[SevenNet-l3i5 (machine-learned potential)] Fe2CuCo2NiGa2 (P-4m2): formation energy from the elements = -0.19 eV atom⁻¹
[MACE-MPA-0 (machine-learned potential)] Tm2PdPtSb2 (P-4m2), SL with (m, n) = (1, 1): formation energy from the elements = -1.16 eV atom⁻¹
[optB86b-vdW] SrCaAu2Bi2 (P3m1), SL with (m, n) = (1, 1) (remark: doubtful: it includes the strain energy of another functional's geometry): formation energy from the elements = -0.72 eV atom⁻¹
[r²SCAN-L] Cr2CoB2 (Immm) (remark: doubtful: it includes the strain energy of another functional's geometry): formation energy from the elements = -0.31 eV atom⁻¹
[MACE-MPA-0 (machine-learned potential)] Sr6SnSiO2 (P4/mmm), SL with (m, n) = (2, 2): formation energy from the elements = -1.46 eV atom⁻¹
[HSE06] NaCuMnTeSe (P3m1), SL with (m, n) = (2, 2): formation energy from the elements = -0.79 eV atom⁻¹
[LDA] YCu3As2 (P-3m1): formation energy from the elements = -0.52 eV atom⁻¹
[r²SCAN] IrGa (Pnma): formation energy from the elements = -0.35 eV atom⁻¹ [lab value: IrGa (Pm-3m): formation enthalpy = -86.6 kJ/mol (give or take 0.019, by direct synthesis calorimetry)]
[SCAN] NbSiAs (P4/nmm) (remark: doubtful: it includes the strain energy of another functional's geometry): formation energy from the elements = -0.63 eV atom⁻¹
[BEEF-vdW] Rh10SnPb (Cmmm), SL with (m, n) = (1, 1) (remark: doubtful: it includes the strain energy of another functional's geometry): formation energy from the elements = -0.03 eV atom⁻¹
[r²SCAN] MgZnPd6Cu4 (P-3m1), SL with (m, n) = (1, 1): formation energy from the elements = -0.36 eV atom⁻¹
[HSE06] LN-type ZnTiO3: formation energy from the elements = -2.54 eV atom⁻¹ [lab value: ZnTiO3 (R-3): formation enthalpy = -309.1 kcal/mol (298 K)]
[RPA@r²SCAN] MnCoN2 (P-4m2), 2 + 2 superlattice: formation energy from the elements = 0.05 eV atom⁻¹
[SevenNet-l3i5 (machine-learned potential)] AgLaPdPtAl2 (P2/c), 2 + 2 superlattice: formation energy from the elements = -0.81 eV atom⁻¹
[GGA-PBEsol] ScAu (Pmma): formation energy from the elements = -0.83 eV atom⁻¹ [lab value: ScAu (Pm-3m): formation enthalpy = -152 kJ/mol, or -0.789 eV/atom]
[SevenNet-l3i5 (machine-learned potential)] Hf3Zr3Pt4Ni2 (Pm), SL with (m, n) = (1, 1): formation energy from the elements = -0.91 eV atom⁻¹